cubic cadmium nickel tin oxide (CdNi3Sn4O12) in Im-3
functional: PBE+U
formation energy: -1.66 eV/atom

cubic TiTaRuCo intermetallic in F-43m, at 2 GPa
functional: PBE
remark: doubtful: the run may have ended in a false, metastable or unconverged electronic or spin state
net magnetic moment: 0.00 μB/atom

cubic Laves phase LaAl2 in Fd-3m, at 3 GPa
functional: r²SCAN
remark: without LO-TO splitting
highest zone-center phonon frequency: 338 cm-1

hexagonal tantalum titanium selenide (TaTiSe4) in P-6m2
functional: r²SCAN+D3(BJ)
density of states within about 0.2 eV of the Fermi level: 0.521 states/eV per atom

Ga3AsSb2 in I-4m2, on the lattice of Al3AsSb2
functional: r²SCAN
mean distance to the nearest neighbour: 2.587 Å
mean distance from the Ga site to its 4 nearest neighbours: 2.606 Å

1T-PtS2 in P-3m1, on the lattice of PtSe2
functional: HSE06
theoretical smallest direct gap: 1.124 eV

trigonal ordered MoSe1.5Te0.5 in P3m1, -1.2% biaxial strain in the (0001) plane
functional: PBE+D3(BJ)
theoretical band gap: 0.61 eV
expt.: MoSe1.5Te0.5 (alloy, P63/mmc): optical gap = 1.42 eV (1 layer, photoluminescence peak)

W3MoSe4Te4 in Pmm2, +3% biaxial strain in the (010) plane, other dimensions held
functional: PBE0@PBE
theoretical band gap: 1.65 eV